Calculated properties

Crystal, Symmetry, Case, experiment, Functional, Remark, Result
VCl₃ (vanadium(III) chloride), #148, -, "VCl3 (R-3): band gap = 2.08 eV (film, 1 layer, 4.3 K, scanning tunnelling spectroscopy)", HSE06, not the ground state, calculated band gap 0.0 eV
TaTi, #65, -, -, rev-vdW-DF2, -, formation enthalpy 0.1 eV per atom
Li₂ZrF₆ (lithium hexafluorozirconate), #162, -, -, PBEsol, without LO-TO splitting, maximum zone-center phonon frequency (no LO-TO splitting) 573 cm-1
NbRuSr₂O₆, #87, -, -, LDA, -, net magnetization 0.1 μ_B/atom
VNb₄C₅, #166, -, -, PET-OMAD-S (machine-learned potential), -, C44 182.6 GPa
SnCsI₂Br perovskite, #123, -, -, r2SCAN, -, conduction-band effective mass 0.09 m₀
ordered Ge₀.₂₅Si₀.₇₅O₂, #71, at 2 GPa, -, PBE0@PBE, -, calculated band gap 6.8 eV
ordered SrZr₀.₅Ti₀.₅O₃, #123, -, -, PBE, -, volume 13 Å^3/atom
Sn₃CaO₄, -, "sheet, with the lattice vectors of PbSn₃O₄", -, vdW-DF-cx, doubtful, electron affinity χ 2.9 eV
YCoNi4, Cmmm, -, -, PBEsol, -, volume 13 Å^3/atom
Al₃PAsSb, #156, -, -, PET-OMat-S (machine-learned potential), -, bulk modulus B 62 GPa
ordered Sn₀.₁Si₀.₄Ge₀.₅, #8, -, -, LAK, doubtful: it includes the strain energy of another functional's geometry, formation enthalpy 0.1 eV per atom
Mg₂Pt, #225, -, -, MACE-MPA-0 (machine-learned potential), -, bulk modulus B 65 GPa
SiO2, Cc, -2.4% uniaxial strain along [010], "SiO2 (amorphous): electron mass = 0.5 m_e (film, tunnelling effective mass, thermally grown thin oxide, Fowler-Nordheim tunnelling)", PBEsol, -, conduction-band effective mass 0.55 m₀
NbTiGe₂Si₂, #5, sheared by +2.25% between the [100] and [010] axes, -, PBE, -, DOS within ~0.2 eV of E_F 0.295 states/eV per atom; energy relative to the unstrained structure 2.406 meV atom⁻¹; stress in shear 2.267 GPa
HfSnPb₂O₆, #160, -, -, PBE, -, volume 14 Å^3/atom